DFT results

Within DFT-PBEsol, hexagonal LiCaSn (P63/mmc, no. 194) is found to have a density of 3.560 g/cm^3, an average distance from each atom to its closest neighbor of 3.099 Å, a lattice parameter a of 5.313 Å, a unit cell dimension c of 6.323 Å and a mean Ca-site bond distance (CN = 11) of 3.294 Å.

orthorhombic LiCoSbO4 (Imma, no. 74) was studied in PBE+U, where its largest single-site spin moment (m_max) equals 2.710 μ_B.

Within HSE06@PBE, an ultrathin sheet of PbI2 (plumbous iodide) is found to have a calculated band gap E_g of 3.19 eV.

rhombohedral RuCoSi4 (R-3m, no. 166) was studied in DFT-PBEsol, where its density of states within about 0.2 eV of the Fermi energy equals 0.348 states/eV per atom.

rhombohedral YAlO3 (yttrium monoaluminate) (R32, no. 155) (-2% axial strain in the [0001] direction) was studied in DFT-PBEsol (remark: doubtful), where its reciprocal of the direction-averaged inverse hole effective mass equals 1.697 m0.

rock-salt TiN (Fm-3m) was studied in GFN1-xTB (tight binding) (remark: without LO-TO splitting), where its maximum zone-center phonon frequency (no LO-TO splitting) equals 286 cm^-1.

rhombohedral Sb10Se3 (R-3m, no. 166) was studied in PBE+D3(BJ), where its E_f equals -0.10 eV per atom.

Within PBE+D3(BJ), monoclinic As2P5I3 (Cm, no. 8) (at 6 GPa) is found to have a calculated band gap E_g of 0.00 eV.

rock-salt TaC (Fm-3m) was studied in DFT-PBEsol (remark: without LO-TO splitting), where its maximum zone-center phonon frequency (no LO-TO splitting) equals 562 cm^-1.

Within optB88-vdW, tetragonal K2PtH4 (I4/mmm, no. 139) is found to have a single-crystal elastic constant C33 of 37.79 GPa, a single-crystal elastic constant C44 of 9.35 GPa, a VRH Poisson's ratio of 0.289, a longitudinal wave speed c_L in a polycrystal of 2.888 km/s, a transverse wave speed c_T in a polycrystalline solid of 1.574 km/s and an elastic-constant Debye temperature T_D of 200.0 K.

cubic TiMo (Pm-3m, no. 221) was studied in vdW-DF-cx, where its density of states within about 0.2 eV of the Fermi energy equals 1.697 states/eV per atom, its mean Fermi speed equals 4.206 10⁵ m/s, its polarization-averaged intraband plasma energy equals 8.624 eV and its product of resistivity and electron mean free path, averaged over directions equals 3.658 10⁻¹⁶ Ω m².

Within DFT-PBE, β′-TaRu (at 3 GPa) is found to have a cell volume per atom of 15.8 Å³/atom. Measurements on TaRu (P4/mmm) at ambient pressure find a volume of 15.96 Å³/atom (diffraction).